At the r²SCAN level, Pb2MgTeO6 (R-3) shows a heat of formation of -1.6 eV/atom.
According to r²SCAN, BaPd₃Ga₂ (P6/mmm) has an atomic volume of 19 Å3/atom.
According to r2SCAN+rVV10, LiCrSn₂Se₆ (P-31m) has a maximum magnetic moment on an individual atom of 2.88 Bohr magnetons, a μ0M of 0.00 T and a ferromagnetic stabilization energy relative to the lowest competing magnetic order of -34 meV per magnetic atom.
At the r2SCAN+rVV10, averaged at 300 K level, BiMnTe₂I (P3m1) shows a ⟨mh*⟩ of 1.22 m_0.
At the r²SCAN level, ScFeP (Pnma) shows an atomic volume of 14 Å3/atom.
At the r²SCAN level, CaInAlS₄ (I-4) shows an atomic volume of 24 Å3/atom.
At the r2SCAN+rVV10, from the optical spectrum level, LuZn₂ (Imma) shows a free-carrier plasma energy of 4.82 eV.
At the r2SCAN+rVV10 level, Na2BaPb (Pmmn) shows a magnetization M of 0.0 μ_B/atom.
According to r²SCAN, BaCuP (P6₃/mmc) has an atomic volume of 23 Å3/atom.
According to r²SCAN, La₃Pt (Pnma) has a Fermi velocity of 2.47 10⁵ m/s.
At the HSE06+D3 level, YSbBr₆ (R3) shows an atomic volume of 33 Å3/atom.
At the r2SCAN+rVV10 level, NaAlS2 (R-3m) shows a conduction-band density of states effective mass of 1.01 m_0, a smallest principal value of the conduction-band effective mass tensor of 0.34 m_0, a m*e along the heaviest axis of 0.88 m_0, an energy separation to the next conduction band at the CBM of 2.00 eV, a density of states effective mass of holes mdh of 5.75 m_0 and a hole effective mass in the lightest direction of 0.80 m_0.
At the r²SCAN level, CaHfSiO₅ (C2/c) shows an atomic volume of 13 Å3/atom.
At the r2SCAN+rVV10 level, Lu₃H₄Br₂ (P-3m1) shows a transparency bandwidth above the lowest plasmon energy of 0.00 eV, a hyperbolic bandwidth of 0.51 eV, a CIELAB chroma C*ab of 12, a CIELAB L* of 67, an a* of -3 and a b* value of 11.
According to r²SCAN, KPb₂Ta₃O₁₀ (P4/mmm) has a heat of formation of -2.6 eV/atom.
According to r²SCAN, CsAu₂F₇ (Cc) has a mass density of 5.76 g/cc, a formation energy with respect to competing phases of 30 meV per atom and a cohesive energy Ec of 2.98 eV/atom.
At the r²SCAN level, Cu₃TaTe₃Se (R3m) shows a calculated band gap Eg of 1.3 eV.
According to r2SCAN with spin-orbit coupling, chalcopyrite silver aluminum selenide has a r2SCAN+SOC band gap of 1.78 eV. Measurements on AgAlSe2 (I-42d) find a band gap of 2.55 eV.
At the r2SCAN+rVV10 level, ThHfTe4I4 (C2) shows a heat of formation of -0.9 eV/atom.
According to r2SCAN, of the electrons alone, at long wavelengths, SrCaIBr3 (P21) has a refractive index of 1.840 and a Δn of 0.021.
At the r²SCAN level, Ra2BiNbO6 (I4/m) shows a magnetization M of 0.0 μ_B/atom.
According to Boltzmann equation in PET-MAD, on a structure that the potential relaxed and DFT didn't, BaGa₂Se₄ (Cccm) (temperature: 300) has a direction-averaged lattice thermal conductivity at 300 K from the phonon BTE with a machine-learning interatomic potential of 2.21 W/(m·K), a MLIP-BTE lattice thermal conductivity κL in the best-conducting direction at 300 K of 3.70 W/(m·K), a lowest principal lattice thermal conductivity (LTC) at 300 K from a phonon BTE calculation with a machine learning potential (MLP) of 1.39 W/(m·K), a κL anisotropy (max/min) at 300 K from the phonon BTE with an ML potential of 2.67, an average lattice thermal conductivity without isotope scattering at 300 K from the Boltzmann transport equation with a machine-learned interatomic potential of 2.25 W/(m·K) and an avg. phonon linewidth/frequency (300 K, BTE, ML potential) of 1.7 %.
At the r2SCAN+rVV10 level, PrPd₂Hg₄Tl₃ (I-4m2) (remark: 4f moments left out) shows a magnetization M of 0.0 μ_B/atom.
At the vdW-DF-cx level, Sn₂TaS₂ (R3m) shows a heat of formation of -0.7 eV/atom.